Within r²SCAN, La2S2Se [Immm] is found to have a mean atomic volume of 33 Å^3/atom.
Within M06-SX, Ag3NbS2TeSe [Cm] is found to have a calculated energy gap of 2.4 eV.
Within PBEsol, InGeSb [P213] is found to have an E_f of 0.2 eV per atom.
Li3Ga [Fm-3m] (-1.2% biaxial strain in the (110) plane) was studied in HSE06, where its lowest Γ-point phonon frequency excluding acoustic modes (imaginary reported as negative) equals 206.1 cm⁻¹.
Within PBEsol+D3, MgAs2 [I4122] (remark: without LO-TO splitting) is found to have a top zone-centre optical mode of 314 cm⁻¹.
Within SCAN, BaTaO3 [Pm-3m] (on the lattice of BaScO3) is found to have a density of states within about 0.2 eV of the Fermi energy of 0.259 states/eV per atom.
CaMg2H6 [P4/mmm] (+2.4% biaxial strain in the (110) plane) was studied in LDA, where its εs equals 14.
ScGa2AlO6 [C2/m] was studied in r²SCAN, where its mean atomic volume equals 10 Å^3/atom.
As measured, Ti3Al (P63/mmc) has a band gap of 0 eV (metallic, no gap). Within HSE06, L12 Ti3Al is found to have a calculated energy gap of 0.0 eV.
Experiment gives unstrained SrAl2O4 (P21) a band gap of 6.5 eV. SrAl2O4 [C2] (+1.5% biaxial strain in the (010) plane) was studied in DD-r2SCANH, where its calculated energy gap equals 7.9 eV.
Within LDA, VSnS3Se [P3m1] (on the lattice of VPtS3Se) is found to have a density of states within about 0.2 eV of the Fermi energy of 0.425 states/eV per atom, a degree of spin polarisation around EF of 17.04 % and a largest local spin magnetic moment μ_spin of 0.719 μ_B.
Zr5VN6 [P-3m1] was studied in r2SCAN+rVV10 (remark: not the ground state; doubtful), where its E_f equals -1.9 eV per atom.
Pd3Cu2 [R-3m] (at 8 GPa) was studied in r²SCAN, where its mean atomic volume equals 13 Å^3/atom.
As measured, Mg2Si (Fm-3m) has a volume of 21.22 Å³/atom (diffraction). Mg2Si [Fm-3m] was studied in SCAN, where its mean atomic volume equals 21 Å^3/atom.
Within PBEsol, BaCaSnF8 [Cm] is found to have an E_f of -3.3 eV per atom.
Within MACE-MPA-0 (machine-learned potential), Na2TiTeO6 [R3] (-1.6% biaxial strain in the (0001) plane) is found to have a mean atomic volume of 13 Å^3/atom.